PET-MAD-S 1.6+D3(BJ) (machine-learned potential) run on Sc4AlGaN6 [Pmmm], 1 + 1 superlattice finished: V/N = 10.4 Å³ per atom
PBE run on AlInPAs [R3m] finished: V/N = 24.9 Å³ per atom
PET-OMat-S (machine-learned potential) run on NbZrN2 [No. 187] finished: V/N = 11.5 Å³ per atom
PET-OMat-S (machine-learned potential) run on ZnCuCeP2 [No. 156] finished: V/N = 18.6 Å³ per atom
PBE run on Pt4GeSi3 [No. 6] finished: V/N = 15.8 Å³ per atom
SevenNet-l3i5 (machine-learned potential) run on MoGeSi [No. 107] finished: V/N = 14.6 Å³ per atom
PBEsol run on trigonal lithium niobate finished: V/N = 10.5 Å³ per atom; vs experimental value: volume 10.62 Å³/atom (293 K, diffraction)
PBE run on ZrSnS2Se2 [C2], 1 + 1 superlattice finished: V/N = 33.5 Å³ per atom
PBEsol run on SnTiZrHfO8 [No. 21], superlattice period 2 + 2 finished: V/N = 13.3 Å³ per atom
PBE run on SnCoCuMn2Ge [No. 156], superlattice period 2 + 2 finished: V/N = 14.4 Å³ per atom
PBE+D3(BJ) run on Hf2S2TeSe [No. 156], superlattice period 1 + 1 finished: V/N = 23.9 Å³ per atom
PBEsol run on Zn2La [No. 191] finished: V/N = 21.4 Å³ per atom; vs experimental value: Zn2La (Imma): volume 23.00 Å³/atom (diffraction)
SevenNet-0 (machine-learned potential) run on silver gallium oxide (AgGaO2) [No. 156] finished: V/N = 14.2 Å³ per atom; vs experimental value: AgGaO2 (Pna21): volume 13.59 Å³/atom (293 K, diffraction)
PBEsol run on Zn2PI [No. 160] finished: V/N = 25.1 Å³ per atom
r2SCAN+D3(BJ) run on orthorhombic silicon disulfide finished: V/N = 24.1 Å³ per atom; vs experimental value: volume 24.65 Å³/atom (diffraction)
PBE run on PdNiCo [No. 156] finished: V/N = 12.6 Å³ per atom
r2SCAN run on Hg2PbZnS2Te2 [No. 156], superlattice period 1 + 1 finished: V/N = 30.7 Å³ per atom
PBEsol run on Sn4TeSeS6 [C2], 1 + 1 superlattice finished: V/N = 29.3 Å³ per atom
PBE run on B2 potassium chloride [No. 221] finished: V/N = 27.8 Å³ per atom; vs experimental value: KCl (Fm-3m): volume 31.15 Å³/atom (diffraction)
MACE-MPA-0 (machine-learned potential) run on CoNiPtCu3 [P3m1], 1 + 1 superlattice finished: V/N = 12.5 Å³ per atom
PET-OMAD-S (machine-learned potential) run on TaNbW2C2N2 [Pmm2], 3 + 3 superlattice finished: V/N = 10.5 Å³ per atom
BLYP run on infinite-layer CoCaO2 [No. 123] finished: V/N = 12.3 Å³ per atom
MACE-MPA-0 (machine-learned potential) run on NiB [Cmcm] finished: V/N = 7.9 Å³ per atom; vs experimental value: volume 8.02 Å³/atom (diffraction)
PBEsol run on InGaSbBi [R3m], 2 + 2 superlattice finished: V/N = 33.2 Å³ per atom
PET-OMat-S (machine-learned potential) run on SnZrS4 [No. 65] finished: V/N = 23.7 Å³ per atom
PBEsol run on PbSnSi2CGe3 [No. 25], superlattice period 1 + 1 finished: V/N = 22.1 Å³ per atom
PET-OMAD-S (machine-learned potential) run on PbCdCs2Br3Cl3 [No. 160], superlattice period 1 + 1 finished: V/N = 34.0 Å³ per atom
PBEsol run on NiPtPd2Si4 [P-1], 2 + 2 superlattice finished: V/N = 14.1 Å³ per atom
GFN1-xTB (tight binding) run on Al2AsP [R3m], 2 + 2 superlattice finished: V/N = 21.5 Å³ per atom
LDA run on K2ClI [No. 166] finished: V/N = 33.6 Å³ per atom
vdW-DF-C09 run on NiCoLaGe2 [No. 123], superlattice period 2 + 2 finished: V/N = 16.9 Å³ per atom
PET-MAD-S 1.6 (machine-learned potential) run on Zn2MgCdSe4 [No. 111] finished: V/N = 25.0 Å³ per atom